{"compound": "AgIn₅Sb(100)", "space_group": "I4mm", "system": "4.9 Å film", "method": "PBEsol", "remark": "doubtful: the cell's symmetry or starting geometry may have kept it from a lower structure", "work function [eV]": 4.1}
{"compound": "ZnInAsSe", "space_group": "R3m", "method": "r2SCAN", "volume [Å³/atom]": 26}
{"compound": "Zr₂Zn₂GaAl", "system": "film with its surfaces parallel to the (112̄0) planes, about 8 Å thick", "method": "PBEsol", "density of states within about 0.2 eV of the Fermi level [states/eV per atom]": 0.630}
{"compound": "zirconium molybdate", "space_group": "C2/m", "method": "r2SCANh", "calculated band gap [eV]": 4.1}
{"compound": "Ti₅In₄Al(101)", "space_group": "P4/mmm", "system": "11.6 Å film", "method": "r2SCAN", "density of states within about 0.2 eV of the Fermi level [states/eV per atom]": 0.818}
{"compound": "wolframite-type gallium tantalate", "system": "substitutional lithium impurity at the gallium site (Li_Ga), 1 in 4", "method": "r2SCAN", "calculated widest gap near the Fermi level [eV]": 3.821, "calculated gap between filled and empty levels [eV]": 0.000, "expt.": "undoped GaTaO4 (P2/c): band gap = 4.61 eV (powder, diffuse reflectance)"}
{"compound": "SrCaAuAg", "system": "film with its surfaces parallel to the (110) planes, about 8 Å thick", "method": "HSE06", "work function [eV]": 2.6}
{"compound": "MgIn₇", "space_group": "Fm3̄m", "system": "neutral indium monovacancy (V_In) (next to 10 In and 2 Mg), 32-atom cell, Mg-rich", "method": "LDA", "remark": "doubtful: it includes the strain energy of another functional's geometry", "formation energy [eV]": 0.4}
{"compound": "YbAl2Ge2", "system": "(0001) film, about 14 Å thick, with Ga for the outermost Al", "method": "PBEsol", "work function [eV]": 4.4}
{"compound": "CaSn₂Se₃(010)", "space_group": "C2/m", "system": "19.0 Å film", "method": "PET-OMat-S (machine-learned potential)", "surface energy [J/m2]": 0.4}
{"compound": "K2AuBr4", "space_group": "P4/mmm", "system": "rubidium incorporated on the potassium sublattice, sublattice concentration 1/8", "method": "r2SCAN+D4", "density of states within about 0.4 eV of the Fermi level [states/eV per atom]": 0.307}
{"compound": "CaLaNiCu", "space_group": "Amm2", "system": "(010) surface, 5.9 Å film", "method": "r2SCAN", "work function [eV]": 3.3}